According to BEEF-vdW, Rb2CdO2 (Ibam) has a volume of 23 A^3/atom.
According to r²SCAN, monoclinic ZnSr2NAs (P21/m) has a volume of 23 A^3/atom.
According to SevenNet-l3i5 (machine-learned potential), PtPd5 (Cmmm) has a volume of 15 A^3/atom.
At the GGA-PBEsol level, triclinic SnMg4Ge3N8 (P1) shows a volume of 12 A^3/atom.
At the MACE-MPA-0 (machine-learned potential) level, alpha-NiS (P63/mmc) shows a volume of 13 A^3/atom. When NiS (P63/mmc) is measured, the volume is 13.60 Å³/atom (diffraction).
At the r²SCAN level, orthorhombic RuV5 (Cmmm) shows a volume of 13 A^3/atom.
At the PET-MAD-S 1.6 (machine-learned potential) level, tetragonal Au2RhSc (P4/mmm) shows a volume of 17 A^3/atom.
According to GAM, monoclinic AlGaB2P4 (Pm) has a volume of 16 A^3/atom.
At the r²SCAN level, monoclinic Hg4SeTe3 (Pm) shows a volume of 34 A^3/atom.
According to TM, tetragonal Sr4GeS5 (I4) (at 2 GPa) has a volume of 25 A^3/atom.
According to HSE06, cubic ZnPd2Y (Fm-3m) has a volume of 18 A^3/atom.
According to HISS, hexagonal NbSi2 has a volume of 14 A^3/atom. Measurements on it find a volume of 14.60 Å³/atom (diffraction).